MgZnO2 (P4/mmm) / DFT-PBEsol / formation energy from the elements -2.11 eV per atom
Pt10AuAlP2 (Pmmm), neutral gold antisite on the platinum site (AuPt) (11-fold site), relative to the pure elements, supercell of 28 atoms / PW91 (remark: doubtful: it includes the strain energy of another functional's geometry) / defect formation energy 0.77 eV
MoSSe, neutral selenium antisite on the sulfur site (SeS) in a sheet, 36 atoms per supercell / DFT-PBEsol (remark: doubtful) / ionization potential 5.34 eV
Ta2W (Fmmm), (100)-oriented surface, film thickness 9.7 Å / DFT-PBEsol / γ_surf 3.42 J m⁻²
Pb2SeTe (P4mm), (110)-oriented surface, film thickness 12.7 Å / HSE06@PBE / theoretical band gap 1.22 eV [expt.: bulk PbSe0.5Te0.5 (alloy, Fm-3m): band gap 0.3 eV (300 K, optical gap)]
hcp Co (P63/mmc), (0001) surface, 15.8 Å film / DFT-PBE (remark: doubtful: it includes the strain energy of another functional's geometry) / γ_surf 2.11 J m⁻² [expt.: Co (β (HCP), P63/mmc): mean surface energy 2.1 J/m²]
ZrGeSi4N8 (Pm) / DFT-PBEsol / volumetric mass density 3.907 g cm⁻³ / average nearest-neighbor distance 1.763 Å / cell length a 7.860 Å / cell parameter along the b axis 3.010 Å / c-axis lattice parameter 7.891 Å / ∠(a, c) of the conventional cell 117.9 deg
MgHfB4 (Pmmm), neutral Mg-on-Hf antisite, 24-atom cell, from the pure elements / TPSS (remark: doubtful: it includes the strain energy of another functional's geometry) / defect formation energy 2.59 eV
rock-salt CsF (Fm-3m), (110) surface, 8.4 Å film / HSE06@PBE / ionization potential 6.85 eV
ThOS (P4/nmm), neutral oxygen vacancy (VO), 24 atoms per supercell / DFT-PBEsol / theoretical max. energy gap near EF 0.690 eV / theoretical gap between the highest occupied and lowest unoccupied levels 0.221 eV [expt.: ThOS (P4/nmm): optical gap 2.22 eV (at an unstated temperature, by optical absorption, on a single crystal)]
Zr3MoC4 (C2/m) / PBE+SOC / D(E) averaged from about 0.4 eV below to about 0.4 eV above EF 0.342 states/eV per atom
Ta3WN4 (P-6m2), Mo substituting for W, 1 in 4 / DFT-PBE / D(E) averaged from about 0.4 eV below to about 0.4 eV above EF 0.248 states/eV per atom